Calculated properties

| Formula | Space group | System | experiment | Functional | Remark | Result |
|---|---|---|---|---|---|---|
| Nb1 O6 Sr2 Ti1 | I4/m | - | - | SevenNet-0 (machine-learned potential) | - | formation energy per atom -3.00 eV/atom |
| Bi2 Mn1 Sr1 | P4/nmm | - | Bi2 Mn1 Sr1 (I4/mmm): ordered moment 3.75 μB (single crystal, for Mn, 10 K, single-crystal neutron diffraction) | SCAN | - | largest atomic spin magnetic moment 4.095 μ_B |
| Se3 Te1 W2 | Pmn2_1 | - | - | PBE+D3(BJ) | - | average volume per atom 21.1 Å³ per atom |
| wurtzite AlP | P6_3mc | +1% [11-20] uniaxial strain | - | GGA-PBEsol | - | E_strained − E_unstrained 0.768 meV per atom; stress along the uniaxial loading direction (positive for tension) 1.199 GPa |
| Ge2 N4 Sn1 | Imma | -2% (001) biaxial strain | - | r²SCAN+rVV10 | - | electron effective mass m* 0.19 m0 |
| Mo1 O4 Ta1 | Cmmm | - | - | GGA-PBE | - | formation energy per atom -2.16 eV/atom |
| Al2 Cd1 Mg1 Sc4 | R-3m | -2% (10-10) biaxial strain | - | LDA | - | average volume per atom 18.9 Å³ per atom |
| As2 Ge2 S1 Te4 | R3m | +2% (0001) biaxial strain | - | LDA | - | computed band-gap energy 0.30 eV |
| Au5 H1 I4 | I4/mmm | constrained to the Au5HBr4 lattice | - | PBE+D3(BJ) | - | mean nearest-neighbour distance 2.258 Å; I-site bond length averaged over the 2 nearest neighbours 2.632 Å |
| In1 N1 O3 | R3m | - | - | GGA-PBE | - | harmonic mean of the directional hole effective masses 1.697 m0; arithmetic mean of the Voigt and Reuss shear moduli 4.18 GPa; modulus of elasticity (Hill average) 11.52 GPa; ω_max(Γ) of the simulation cell 1284 cm-1; Poisson's ratio (Voigt–Reuss–Hill average) 0.378; speed of sound (longitudinal, polycrystalline) 2.546 km/s |
| CdZn3Te4 | P3m1 | +2.4% biaxial strain in the (0001) plane, other dimensions held | - | LDA | - | electron effective mass m* 0.06 m0 |
| V3PdZn8 | P4/mmm | - | - | MACE-MPA-0 (machine-learned potential) | not the ground state | formation energy per atom -0.06 eV/atom |
| Si1 Ti1 | Cmmm | - | - | GGA-PBE | without LO-TO splitting | top zone-centre optical mode 354 cm-1 |
| Mg2 O3 Zn1 | P-3m1 | (0001) in-plane biaxial strain of -2.4%, no out-of-plane cell relaxation | - | GGA-PBE | - | mean electronic dielectric constant ε∞ 3.646; direction-averaged n(0) 1.909; optical anisotropy Δn (ne − no) -0.003 |
| HgCdTe2 | R-3m | - | - | GGA-PBEsol | - | average volume per atom 27.2 Å³ per atom |
| Cd1 Mg1 O3 Zn1 | P1 | P1-type order, 53% pairs of dissimilar atoms | - | GGA-PBEsol | - | average volume per atom 13.2 Å³ per atom |
| CuAu-ordered Ga2PAs | - | - | GaP0.5As0.5 (alloy, F-43m): band gap 2.05 eV | GW (G0W0 from PBE) | - | computed band-gap energy 1.30 eV |
| Ag1 Co1 F11 Ti2 | C2/m | - | - | r²SCAN | - | largest atomic spin magnetic moment 2.790 μ_B |
| Na2SiO3 | Cmc21 | +2% biaxial strain in the (010) plane | - | GGA-PBEsol | doubtful | harmonic mean of the directional hole effective masses 3.234 m0 |
| Ga1 In1 O3 | R3c | - | - | MACE-MPA-0 (machine-learned potential) | - | formation energy per atom -1.83 eV/atom |
| In1 N5 Sc4 | Immm | -0.8% (010) biaxial strain | - | LDA | - | average volume per atom 11.1 Å³ per atom |
| In1 S2 Tl1 | R-3m | - | volume 23.39 Å³/atom (diffraction) | r²SCAN | - | average volume per atom 24.3 Å³ per atom |
| SnNCl | P3m1 | -3% uniaxial strain along [1-100] | - | PET-OMAD-S+D3(BJ) (machine-learned potential) | - | E_strained − E_unstrained 6.002 meV per atom; stress along the uniaxial loading direction (positive for tension) -3.809 GPa |
| Mo1 O5 V1 | P4/n | [001]–[110] shear strain: +3.6% | - | PET-OMat-S (machine-learned potential) | - | E_strained − E_unstrained 0.816 meV per atom; stress in shear 0.594 GPa |